At the PET-OMat-S (machine-learned potential) level, hexagonal YH3O3 shows a V/N of 8.8 Å^3/atom. In experiments on YH3O3 (P63/m), the volume is 8.59 Å³/atom (diffraction).
At the PBEsol level, Ti2Nb3CrN6 in P3m1 (under uniaxial strain of -2% in the [11-20] direction) shows a length of lattice vector a of 3.015 angstrom, a unit-cell edge length c of 14.94 angstrom, a theoretical density of 7.298 g/cc, an average nearest-neighbor distance ⟨d_NN⟩ of 2.106 angstrom, a min. Cr–1NN distance of 2.042 angstrom and a longest Cr–neighbour distance in the first coordination sphere of 2.072 angstrom.
At the r2SCAN level, PdIn in Pm-3m shows a formation energy of -0.56 eV atom⁻¹. Measurements on it find a formation enthalpy of -0.6364 eV/atom (powder, 320 K, liquid-tin solution calorimetry).
At the PET-OMat-S (machine-learned potential) level, TaMoB4 in P-6m2 shows a Hill shear modulus of 202.9 GPa, a modulus of elasticity (Hill average) of 492.6 GPa, an elastic constant C11 of 532.3 GPa, an elastic constant C12 of 112.5 GPa, an elastic constant C13 of 189.0 GPa and an elastic constant C33 of 540.5 GPa.
At the r2SCAN level, Ti2HfCN2 in I4/mmm (under uniaxial strain of -4.5% in the [001] direction) shows a length of lattice vector a of 3.151 angstrom, a unit-cell edge length c of 12.41 angstrom, a theoretical density of 8.470 g/cc, an average nearest-neighbor distance ⟨d_NN⟩ of 2.026 angstrom, a min. Ti–1NN distance of 1.985 angstrom and a longest Ti–neighbour distance in the first coordination sphere of 2.229 angstrom.
At the rSCAN level, MnPtNi6 in P4/mmm (at p = 20 GPa) shows a N(E) within ~0.2 eV of E_F of 1.003 states/eV per atom, a spin polarization around the Fermi energy of -64.78 % and a largest single-site spin moment (m_max) of 3.521 μB.
At the PBEsol level, Heusler MnCo2Si in Fm-3m shows a bulk modulus B of 247 GPa.
According to SevenNet-0 (machine-learned potential), MnFe3 in Cmmm has a Hill shear modulus of 80.12 GPa, a modulus of elasticity (Hill average) of 213.5 GPa, a polycrystalline Poisson's ratio ν (Hill average) of 0.332, a longitudinal wave velocity of the polycrystalline aggregate of 6.099 km/s, a transverse acoustic velocity v_T in polycrystalline form of 3.057 km/s and an elastic Debye temperature θ_D of 462.2 K.
According to PBE, Pb3Si5 in R3m has a theoretical density of 5.646 g/cc, an average nearest-neighbor distance ⟨d_NN⟩ of 2.512 angstrom, a length of lattice vector a of 4.285 angstrom, a unit-cell edge length c of 42.27 angstrom and a ⟨d⟩ from the Pb site to its 4 NNs of 2.728 angstrom.
According to PBE, MnZnTe2 in R-3m has a bulk modulus B of 50 GPa.
At the HSE06@PBE level, ordered WS1.75Se0.25 in Pm shows a computed minimum direct band gap of 1.853 eV.
According to Stillinger-Weber (force field), Cd6HgTe7 in R3m (under uniaxial strain of +3% in the [0001] direction) has a V/N of 34.4 Å^3/atom.
At the GW (G₀W₀@PBEsol) level, orthorhombic perovskite barium titanate (under uniaxial strain of +0.75% in the [001] direction) shows a computed VBM–CBM gap of 3.87 eV. Experimentally, BaTiO3 (P4mm) has a band gap of 3.3 eV (n-type).
According to PW91, cubic bismuth ferrite has a N(E) within ~0.2 eV of E_F of 0.542 states/eV per atom, a spin polarization around the Fermi energy of -62.67 % and a largest single-site spin moment (m_max) of 2.383 μB. In the lab, BiFeO3 (R3c) shows an ordered moment of 3.75 μB (for Fe).
At the LDA level, Cr2Fe2C in P4/mmm (remark: doubtful: it includes the strain energy of another functional's geometry) shows a formation energy of 0.17 eV atom⁻¹.
According to r2SCAN+D3(BJ), beta-germanium nitride has a computed VBM–CBM gap of 2.42 eV.